Computed values

With HSE, we obtain for a neutral gallium vacancy in TaMn4Ga in No. 216 (24-atom supercell, referenced to the pure elements) (remark: doubtful: it includes the strain energy of another functional's geometry) a defect formation enthalpy ΔHf of 1.59 eV. With r²SCAN+SOC, we obtain for the (100) surface of Ca2Pt2Ge in Fdd2 (4.9 Å film) an electron work function of 3.57 eV. Calculations on BaHfS3 in Cmcm with GGA-PBEsol yield an a-axis lattice constant of 4.971 Å, a lattice parameter b of 13.95 Å, a c-axis lattice parameter of 7.331 Å, a density of 5.384 g/cm3, a mean nearest-neighbor separation of 2.625 Å and a shortest interatomic contact of 2.491 Å. With HSE, we obtain for Sn substituting for Sb in Sc4AsSbBi2 in P2/m (1 in 4) (remark: doubtful: it includes the strain energy of another functional's geometry) an energy of substitution of 1.27 eV. When bulk ZnGeN2 (Pna21) is measured, the band gap is 3.2 eV (powder, diffuse reflectance at room temperature). Calculations on ZnGeN2 (11-20) in No. 160 (4.8 Å thick film) with r²SCAN yield a calculated smallest valence-to-conduction band gap at the same k-point of 0.989 eV. Calculations on In substituting for Hg in HgAt2 in P42/nmc (1 in 8) with optB88-vdW yield a calculated largest Eg near the Fermi energy of 0.331 eV and a calculated energy gap between occupied and unoccupied states of 0.000 eV. With GGA-PBEsol, we obtain for Zn3Cd5SeTe7 in Pmm2 a strong optical absorption onset E_onset at 10 μm⁻¹ of 2.151 eV, a 589 nm reflectivity of 31.57 % and a 589 nm refractive index of 3.509. With HSE, we obtain for a neutral indium-on-palladium antisite defect in ZrPdIn2 in No. 123 (32-atom supercell, referenced to the pure elements) (remark: doubtful: it includes the strain energy of another functional's geometry) a defect formation enthalpy ΔHf of 2.39 eV. Calculations on Ta5W (010) in No. 65 (13.9 Å thick film) with r²SCAN yield an electron work function of 4.86 eV. Calculations on a (010) thin film of TiRu3Al2 (~13 Å slab cut parallel to {110} of the cubic parent structure, with Ge occupying the outermost Al sites) with LDA yield a mean density of states in a window of roughly ±0.2 eV centred on EF of 0.562 states/eV per atom. Calculations on CdSn3Se4 in No. 166 with PET-OMat-S (machine-learned potential) yield a compression modulus of 50 GPa. With HSE12s, we obtain for TiPdP (001) in No. 62 (7.3 Å thick film) an electron work function of 3.69 eV. Calculations on a cobalt dopant on a nickel site in Nb5Ni4P4 in No. 2 (sublattice concentration 1/8) with HSE yield an energy of substitution of 0.93 eV. With GGA-PBEsol, we obtain for a (110) thin film of PtAu3 (~8 Å slab cut parallel to {100} of the cubic parent structure, with Fe occupying the outermost Au sites) an electron work function of 4.58 eV. Calculations on Pt2GaSi (001) in No. 11 (18.7 Å thick film) with r²SCAN yield a mean density of states in a window of roughly ±0.2 eV centred on EF of 0.289 states/eV per atom. With HSE, we obtain for YMn7O12 in No. 204 (remark: not the ground state) a mean density of states in a window of roughly ±0.4 eV centred on EF of 0.110 states/eV per atom, a spin polarisation near the Fermi level of 100 % and a largest atomic spin magnetic moment of 3.661 μB. With PET-OMat-S (machine-learned potential), we obtain for a neutral rhodium vacancy (site 2 of 4) in Ca2ScRh7P3 in No. 119 (26-atom supercell, referenced to the pure elements) a defect formation enthalpy ΔHf of 1.11 eV. With r²SCAN, we obtain for a neutral Al-on-Ta antisite in Hf4Ta2Al3C3 in C2/c (24-atom cell, from the pure elements) a defect formation enthalpy ΔHf of 1.89 eV. Calculations on Sr3AsSb (100) in No. 59 (9.5 Å thick film) with mBEEF (remark: doubtful: it includes the strain energy of another functional's geometry) yield a surface formation energy of 0.77 J m⁻². Calculations on a neutral Ni-on-Zn antisite (next to 5 Cu and 3 Ni) in NiCu2Zn3 in P-3m1 (36-atom cell, from the pure elements) with GGA-PBEsol (remark: doubtful) yield a defect formation enthalpy ΔHf of 0.44 eV. With GGA-PBEsol, we obtain for TaMoSi2C4 in No. 156 a compression modulus of 222 GPa. Calculations on PbCd3Se2Te2 (010) in No. 38 (15.1 Å thick film) with HSE yield an ionisation energy of 5.54 eV. Calculations on Zr4PtGa in No. 97 with GGA-PBEsol yield a compression modulus of 133 GPa. Calculations on the (100) surface of Al5P3Sb2 in Imm2 (4.1 Å film) with HSE yield a surface formation energy of 0.60 J m⁻². Calculations on the (10-10) surface of Nb2RhAl3 in P63/mmc (9.0 Å film) with r²SCAN+SOC yield a mean density of states in a window of roughly ±0.2 eV centred on EF of 0.471 states/eV per atom. Calculations on a copper dopant on a platinum site in Ru5Pt4 in No. 139 (sublattice concentration 1/12) with MACE-MPA-0 (machine-learned potential) yield an energy of substitution of 0.55 eV. Calculations on Hf2S (10-11) in No. 194 (5.6 Å thick film) with GGA-PBEsol yield a surface formation energy of 2.03 J m⁻². Calculations on HgZnSe2 (110) in No. 122 (4.2 Å thick film) with LDA yield a calculated smallest valence-to-conduction band gap at the same k-point of 1.597 eV. With HISS, we obtain for MgZn3O4 (100) in No. 139 (8.5 Å thick film) an ionisation energy of 6.09 eV. With GGA-PBEsol, we obtain for the (110) surface of RuNi4Ga5 in P4/mmm (6.2 Å film) a calculated Eg of 0.00 eV. Calculations on La3Sb in Pm-3m with GGA-PBEsol yield a mean density of states in a window of roughly ±0.2 eV centred on EF of 1.166 states/eV per atom and a mean magnitude of the group velocity on the Fermi surface of 4.148 10⁵ m/s. With r²SCAN, we obtain for ZrIrAs in No. 187 an enthalpy of formation of -0.93 eV per atom.